Simulation summary

At the r²SCAN+D3(BJ) level, TiMo3S8 [P-6m2] (-3% biaxial strain in the (0001) plane) shows a calculated energy gap of 0.0 eV. At the SCAN level, SiO2 [Pna21] (+3% biaxial strain in the (001) plane, other dimensions held) shows a calculated energy gap of 6.0 eV. In the lab, unstrained SiO2 (amorphous, fused silica) shows a band gap of 9.0 eV (298 K). According to PBE+D3(BJ), rock salt CaO [Fm-3m] (at 6 GPa) has a calculated energy gap of 3.6 eV. Experimentally, CaO (Fm-3m) at ambient pressure has a band gap of 6.9 eV (direct, optical). According to PBE0, alpha-Si3N4 [P31c] has a calculated energy gap of 6.8 eV. Experiment gives it an optical gap of 5.6 eV (powder, diffuse reflectance edge). According to HSE06@PBE, NbS2Cl2 [C2/m] has a calculated energy gap of 2.3 eV. As measured, it has a band gap of 1.89 eV (single crystal, 298 K, indirect, optical absorption). At the PBE0@PBE level, a nanosheet of ordered GeTe0.75S0.25 (+1.6% biaxial strain in its plane) shows a calculated energy gap of 2.1 eV. According to DFT (PBE), PbMgS2 [R3m] (at 2 GPa) has a calculated energy gap of 1.0 eV. According to PW91, FePtNi2 [Pmm2] (+1.5% uniaxial strain along [100]) has a calculated energy gap of 0.0 eV. According to B3PW91, HgS [P63mc] (+2.25% biaxial strain in the (0001) plane, other dimensions held) has a calculated energy gap of 0.0 eV. In the lab, unstrained HgS (cinnabar (alpha), P3121) shows a band gap of 2.1 eV (direct). At the revPBE level, a nanosheet of PtS2 shows a calculated energy gap of 1.8 eV. According to DFT-LDA, Cu6ZnBi [Pmm2] (-2% biaxial strain in the (010) plane) has a calculated energy gap of 0.0 eV. According to HSE06 hybrid DFT, a nanosheet of PbSiCS has a calculated energy gap of 1.2 eV. At the DFT-LDA level, MoGeSi [I4mm] (-1% biaxial strain in the (001) plane) shows a calculated energy gap of 0.0 eV. At the DFT (PBEsol) level, SnF2 [P42/mnm] shows a calculated energy gap of 2.5 eV. At the HSEsol level, ScPb2TaO6 [Amm2] shows a calculated energy gap of 3.9 eV. At the rVV10 level, rock salt PbSe shows a calculated energy gap of 0.4 eV. Measurements on it find a band gap of 0.26 eV (halite, 298 K).